DFT results

crystal, space group, method, remark, result, experiment
tetragonal SrAgSF, "P4/nmm, no. 129", DFT-r2SCAN, -, net moment 0.00 μB/atom, -
NbSiAs, P4/nmm, r²SCAN+rVV10, -, volume 16.1 Å³/atom, volume = 16.04 Å³/atom (diffraction)
cubic ScIr3C, "Pm-3m, no. 221", DFT-r2SCAN, -, energy of formation -0.27 eV/atom, -
cubic Be4P6N12Te(321) surface, "I-43m, no. 217", DFT-r2SCAN, may be polar, surface energy 2.03 J/m2, -
BaRu4B4, P42/n, DFT-r2SCAN, -, net moment 0.00 μB/atom, -
Ga in Si(001) at −1% strain under As at Δμ = −0.1 eV, -, VASP (PBE), -, surface energy 0.399 J/m²; clearing potential -0.885 eV; mean surface stress 1.69 N/m; distance to a phase boundary 0.78 eV; segregation energy -0.528 eV, -
tetragonal DyFeNiSi2, "I-4m2, no. 119", DFT-r2SCAN, -, density 7.39 g/cm³; energy above competing phases 10 meV/atom; states at Fermi level 0.55 per eV per atom, -
hexagonal MgNi3B2, "P6222, no. 180", DFT-r2SCAN, -, energy of formation -0.39 eV/atom, -
tetragonal ordered MgSe0.5S0.5, "P4/mmm, no. 123", r²SCAN+rVV10, -, net moment 0.00 μB/atom, -
tetragonal K3CaH5, "P4/mbm, no. 127", DFT-r2SCAN, -, energy of formation -0.39 eV/atom, -
rhombohedral Sr4MgRe2O12, "R-3, no. 148", DFT-r2SCAN, -, theoretical least direct gap 2.45 eV, -
"SiO2: α-quartz with 2 B and 3 O added, in charge state −2, structure bcf7fb", -, our DFT code (PBEsol), -, energy from the start -2.18 eV, -
orthorhombic CaAl2O4, "Cmcm, no. 63", DFT-r2SCAN, -, density 3.95 g/cm³; cohesive energy 6.18 eV/atom, CaAl2O4 (P21/c): density = 2.981 g/cm³ (298 K)
cubic BaLaIr4(311) surface, "F-43m, no. 216", DFT-PBE, -, surface energy 1.22 J/m2, -
"4H-SiC, doped with 10^18.75 cm⁻³ Al, grown at 2200 °C with anion share 1", -, our DFT code (r²SCAN), -, log10 of the holes per cm³ 18.03; log10 of the compensating charge per cm³ 13.83; supersaturation -1.60 eV, -
tetragonal YNi2Si3, "I4/mmm, no. 139", DFT-r2SCAN, -, net moment 0.00 μB/atom, -